Ba4SnS5 (R-3m, No. 166) was studied in r2SCAN+rVV10, where its cell volume per atom equals 31.0 Å3/atom. Within HSE, gallium(II) oxide (Imm2, No. 44) is found to have a cell volume per atom of 15.5 Å3/atom. Ca3Cu8Sn4 (P63mc) was studied in r²SCAN, where its cell volume per atom equals 18.3 Å3/atom. Within r²SCAN, TaFe3Ni12 (P4/mmm, No. 123) is found to have a cell volume per atom of 11.2 Å3/atom. vanadium(IV) selenide (P6_3/mmc, No. 194) (non-spin-polarized) was studied in r2SCAN+rVV10, where its cell volume per atom equals 19.8 Å3/atom. Within r2SCAN+rVV10, Co2TcTe4 (C2/m) is found to have a cell volume per atom of 23.4 Å3/atom. Within r²SCAN, Tc3Fe2Si3 (P6_3/mcm, No. 193) is found to have a cell volume per atom of 12.3 Å3/atom. Within r2SCAN+rVV10, Tl3BiTe (P2_1/m, No. 11) is found to have a cell volume per atom of 33.9 Å3/atom. Within r²SCAN, La4Pd3Zn (Pmm2) is found to have a cell volume per atom of 26.2 Å3/atom. Pt2Sc2O7 (Fd-3m, No. 227) was studied in B3LYP, where its cell volume per atom equals 11.1 Å3/atom. K3BrCl2 (P-3m1, No. 164) was studied in r²SCAN, where its cell volume per atom equals 32.7 Å3/atom. Within HSE06+D3, (SF6)(SeF6)7 (R-3) is found to have a cell volume per atom of 14.6 Å3/atom. Within r²SCAN, Hg5In2S8 (C2, No. 5) is found to have a cell volume per atom of 26.2 Å3/atom. Within r2SCAN+U+rVV10, Ca2TiWO6 (P2_1/c, No. 14) is found to have a cell volume per atom of 11.5 Å3/atom. TaWB (Cmcm, No. 63) was studied in r²SCAN, where its cell volume per atom equals 12.8 Å3/atom. Au8(AsO4)7(PO4) (C2) was studied in HSE, where its cell volume per atom equals 15.8 Å3/atom. Ti3O3N2 (Cmcm, No. 63) was studied in HSE, where its cell volume per atom equals 11.3 Å3/atom. Within r2SCAN+rVV10, K2Pb(SeO4)2 (R-3m, No. 166) is found to have a cell volume per atom of 14.9 Å3/atom. When SbOF (Pnma) is measured, the volume is 16.62 Å³/atom (diffraction). Within HSE06+D3, L-antimony(III) oxide fluoride is found to have a cell volume per atom of 16.1 Å3/atom. Within r²SCAN, Ba2Ti11O24 (P1, No. 1) is found to have a cell volume per atom of 12.2 Å3/atom. ScFeGe (P-62m, No. 189) (non-spin-polarized) was studied in r²SCAN, where its cell volume per atom equals 15.0 Å3/atom. Mg3Au6In (P2_1/m, No. 11) was studied in r²SCAN, where its cell volume per atom equals 17.9 Å3/atom. In experiments on Nb5Ga3 (I4/mcm), the volume is 16.78 Å³/atom (diffraction). Within r²SCAN, Nb5Ga3 (I4/mcm, No. 140) is found to have a cell volume per atom of 16.8 Å3/atom. Within r2SCAN+rVV10, AgMg2AlSe4 (I-42m, No. 121) is found to have a cell volume per atom of 25.1 Å3/atom.